Within PBEsol, InGaAlN₃ (P3m1, #156) is found to have a V/N of 12.4 A^3/atom.
In the lab, ScNiSb (F-43m) shows a = 6.076 Å (half-Heusler, MgAgAs type, 300 K, powder X-ray diffraction). half-Heusler ScNiSb was studied in PBEsol, where its D_calc equals 6.808 g cm⁻³, its average distance from each atom to its closest neighbor equals 2.614 angstrom, its cell parameter a equals 6.036 angstrom and its average distance from the Ni site to its 8 nearest neighbors equals 2.614 angstrom.